Hf3Si3N8 (space group Imm2, #44), pressure: 4 GPa by r²SCAN → longest center-to-vertex distance in the Hf coordination polyhedron 2.211 Å, dilatation ΔV/V -1.743 %
AlTaO4 (space group P-4m2, #115) by HSE → theoretical smallest direct gap 4.627 eV
ZrHfSiO6 (space group P2, #3), +4.5% [010] uniaxial strain, lateral dimensions fixed by DFT-LDA (remark: doubtful) → mh* (harmonic average over directions) 2.277 m_e
KBiO2 (space group R-3m, #166) by DFT-LDA (remark: without LO-TO splitting) → highest-frequency Γ mode without LO–TO splitting 410 cm⁻¹
NaSbSeTe (space group P3m1, #156) by GW (G0W0@PBE) → theoretical bandgap energy 0.58 eV
PdCoSi4 (space group R-3m, #166), pressure: 10 GPa by r²SCAN → DOS within ~0.2 eV of EF 0.172 states/eV per atom
vacancy-ordered double perovskite Cs2SnCl6, +1.6% strain applied along the [001] axis by r2SCAN+D3(BJ) → volume 30.7 Å³/atom; vs expt.: unstrained Cs2SnCl6 (Fm-3m): volume 30.77 Å³/atom (diffraction)
ordered Ge0.8Si0.2 (space group C2/m, #12), biaxially strained by -0.8% in the (100) plane by GGA-PBE → volume 22.9 Å³/atom
InAs, biaxially strained by +1% in the (110) plane by AM05 (remark: without LO-TO splitting) → highest-frequency Γ mode without LO–TO splitting 208 cm⁻¹; vs expt.: unstrained InAs (F-43m): highest zone-centre phonon 215 cm⁻¹ (polycrystal, far-infrared reflectivity)
Pb2ZrSnO6 (space group P4/mmm, #123), pressure: 8 GPa by HSE06@PBE → theoretical bandgap energy 3.59 eV
LaPbAlTiO6 (space group F-43m, #216), +3% [001] uniaxial strain, lateral dimensions fixed by GGA-PBEsol → strain energy 8.781 meV per atom, stress along the uniaxial loading direction (positive for tension) 8.248 GPa
Nb3Mo2CN4 (space group Amm2, #38) by WC → volume 10.5 Å³/atom
Ba2YGaS5 (space group Cmc2_1, #36), -1.5% (010) biaxial strain, out-of-plane dimension fixed by HSE → theoretical smallest direct gap 2.790 eV
Pb5SnS4Se2 (space group P1, #1), +1% (001) biaxial strain, out-of-plane dimension fixed by GGA-PBEsol (remark: doubtful: the k-mesh, or the interpolation on it, may be too coarse) → d_min(Se–first shell) 2.992 Å, longest center-to-vertex distance in the Se coordination polyhedron 3.112 Å
SrAl2HfO6 (space group R32, #155) by GGA-PBEsol → conduction-band effective mass 0.60 m_e
CrNb3S6 (space group P6_322, #182), biaxially strained by +1% in the (10-10) plane by GGA-PBEsol (remark: doubtful) → DOS within ~0.4 eV of EF 0.261 states/eV per atom, strain energy 2.081 meV per atom